1. T2-Al2MgC2 (space group P-3m1, trigonal), -1.6% biaxial strain parallel to (11-20): DFT-PBEsol mean atomic volume 11.1 Å3/atom; vs measured: unstrained Al2MgC2 (P-3m1): volume 11.49 Å³/atom (298 K, diffraction)
2. Ni5PtFe2 (space group P4/mmm, tetragonal), uniaxially strained by +1% along [001]: EAM (force field) strain energy 0.287 meV atom⁻¹, applied uniaxial stress (σ > 0 for tension) 0.840 GPa
3. BiSb3Pb4O14 (space group R-3m, rhombohedral): DFT-PBE density 8.258 g/cc, average nearest-neighbour interatomic distance 2.238 Å, unit-cell edge length a 7.737 Å, unit-cell parameter c 18.93 Å, mean Pb-site bond distance (CN = 6) 2.193 Å
4. trirutile Ta2MgO6: SevenNet-0 (machine-learned potential) mean atomic volume 11.7 Å3/atom; vs measured: volume 11.38 Å³/atom (diffraction)
5. Zn3Rh3Hf2 (space group P4mm, tetragonal), +0.5% biaxial strain parallel to (001): PET-OMAD-S (machine-learned potential) strain energy 0.475 meV atom⁻¹, average in-plane stress (σxx + σyy)/2 (tensile > 0) 0.993 GPa
6. MgHgPb3Te5 (space group R3m, rhombohedral), 2 GPa: DFT-PBE mean atomic volume 31.0 Å3/atom
7. GeSSe (space group P3m1, trigonal): PBE+D3(BJ) mean atomic volume 20.8 Å3/atom
8. 51R-SiC, +1.5% biaxial strain parallel to (0001): DFT-PBE unit-cell edge length a 3.141 Å, unit-cell parameter c 128.7 Å, density 3.087 g/cc, average nearest-neighbour interatomic distance 1.903 Å, smallest first-neighbour distance of silicon 1.900 Å, longest Si bond length in the first coordination shell 1.918 Å; vs measured: unstrained SiC (51R, R3m): a = 3.08, c = 129 Å, density 3.218 g/cm³ (300 K)